DFT results

With HSEsol, we obtain for the (100) surface of ScAlTa2O8 in Cmmm (9.7 Å film) a calculated band gap of 1.51 eV.

With HSE12s, we obtain for the (110) surface of Co-Pt-Cu-Al compound CoPtCuAl5 in #99 (6.0 Å thick) a calculated band gap of 0.00 eV.

With HSE06, we obtain for the (010) surface of zinc metasilicate in #30 (14.4 Å thick) a calculated band gap of 4.67 eV.

With PBEsol, we obtain for the (100) surface of strontium gold silver germanide (SrAu2AgGe) in #44 (8.8 Å thick) a calculated band gap of 0.00 eV.

With HSE06, we obtain for the (100) surface of SrSnS2F in P4/nmm (3.9 Å film) a calculated band gap of 0.00 eV.

Calculations on Mg4Pt2AgPd5 in C2/m with HISS yield a calculated band gap of 0.00 eV.

Calculations on the (110) surface of Ca-La-Ir compound Ca2La3Ir2 in #12 (3.7 Å thick) with TASK yield a calculated band gap of 0.00 eV.

Calculations on the (110) surface of C3N2Ti6 in #12 (8.7 Å thick) with HSE06 yield a calculated band gap of 0.00 eV.

With HSE06, we obtain for the Pt-Pd-Cu compound Pt5PdCu6 in #10 a calculated band gap of 0.00 eV.

With HSEsol, we obtain for MgZn4S4Se in Imm2 a calculated band gap of 2.95 eV.

Calculations on the (11-20) surface of AlN2SiTi4 in #187 (7.4 Å thick) with HSE06 yield a calculated band gap of 0.00 eV.

Calculations on the Hf-Pt-Au compound HfPt2Au in #123 with LDA yield a calculated band gap of 0.00 eV.

Calculations on the (11-20) surface of MgHg3SeTe3 in R3m (4.5 Å film) with HISS yield a calculated band gap of 2.48 eV.

Calculations on a film, in (100) orientation, of Mg-Au-Ga compound Mg6AuGa (t_film ≈ 7 Å, surface ∥ parent {110}_tet, Al replacing the outermost Mg) with HSE06 yield a calculated band gap of 0.00 eV.

Calculations on α-divanadium pentoxide in #59 with SG4 yield a calculated band gap of 1.83 eV. In the lab, V2O5 (Pmmn) shows an optical gap of 2.35 eV (layered bulk V2O5, optical measurement from earlier literature).

With r²SCAN+SOC, we obtain for the (100) surface of Sr-Rh-Ga compound SrRhGa in #129 (17.4 Å thick) a calculated band gap of 0.00 eV.

Calculations on a film, in (100) orientation, of Fe-Pd-Cu compound FePd2Cu (t_film ≈ 8 Å, surface ∥ parent {110}_tet, Zn replacing the outermost Cu) with r²SCAN yield a calculated band gap of 0.00 eV.

With r²SCAN+SOC, we obtain for the (010) surface of Hf-Ga compound Hf5Ga in #65 (6.5 Å thick) a calculated band gap of 0.00 eV.

With HSE06, we obtain for Na2O in P42/mnm a calculated band gap of 2.41 eV.

Calculations on the (001) surface of Ni-Cu compound Ni2Cu in #15 (8.1 Å thick) with HSEsol yield a calculated band gap of 0.00 eV.

With HISS+SOC, we obtain for Br4Cl2TiTl2 in #12 a calculated band gap of 3.08 eV.

Calculations on Na2CdSiS4 in I-42m with TASK yield a calculated band gap of 4.13 eV.

Calculations on the (10-11) surface of W-Co compound W7Co6 in #166 (12.2 Å thick) with r²SCAN+rVV10 yield a calculated band gap of 0.00 eV.

With HSE06, we obtain for a film, in (010) orientation, of Au-Ag-Sn compound Au4AgSn (≈13-Å-thick layer, indices in the ordered crystal's lattice basis) a calculated band gap of 0.00 eV.

With HSE06, we obtain for the (110) surface of barium iridium oxide (Ba2IrO6) in #225 (8.6 Å thick) a calculated band gap of 0.00 eV.

With LDA, we obtain for the (100) surface of Zr2Si in I4/mmm (5.8 Å film) a calculated band gap of 0.00 eV. As measured, bulk Zr2Si (tetragonal, I4/mcm) has a band gap of 0 eV (metallic, no gap).

With r²SCAN+SOC, we obtain for the (10-11) surface of yttrium aluminum silicide (YAlSi2) in #164 (10.1 Å thick) a calculated band gap of 0.00 eV.

Calculations on a 2D form of Cl2F2La2Se in #166 (2-layer) with HISS yield a calculated band gap of 4.13 eV.

With r²SCAN+rVV10, we obtain for the (10-10) surface of SrIn5 in P6/mmm (17.9 Å film) a calculated band gap of 0.00 eV.

With vdW-DF-cx, we obtain for niobium molybdenum boride (NbMoB) in #11 a calculated band gap of 0.00 eV.

Calculations on the (110) surface of cesium palladium sulfide (Cs2Pd3S4) in #69 (10.8 Å thick) with HISS (remark: doubtful: the run may have ended in a false, metastable or unconverged electronic or spin state) yield a calculated band gap of 0.00 eV.

With r²SCAN, we obtain for the (10-10) surface of Nb-Mo compound NbMo6 in #148 (6.8 Å thick) a calculated band gap of 0.00 eV.